Calculated properties

compound; symmetry; case; experiment; theory; calculated band gap [eV]
Ge1 Mn2 Se5; C222_1, No. 20; -; -; HSE06+D3; 1.74
Ge1 P4 Sn1; Pbam, No. 55; -; -; r²SCAN; 0.89
Bi14Fe12O39; C2; -; -; HSE; 2.87
H5 Mg2 Rh1; P4/nmm, No. 129; -; -; HSE; 1.29
Na4 S1 Se4 W1; P2_12_12_1, No. 19; nonmagnetic calculation; -; r²SCAN; 1.30
Cu(SCN)2; P-1; -; optical gap 1.3 eV (give or take 0.1, at an unstated temperature, by diffuse reflectance, on a powder); HSE; 2.23
Mn1 O6 Ti2; I4_1/amd, No. 141; -; -; HSE; 1.80
Cu1 N3 Si2; Cmc2_1, No. 36; -; -; HSE; 3.46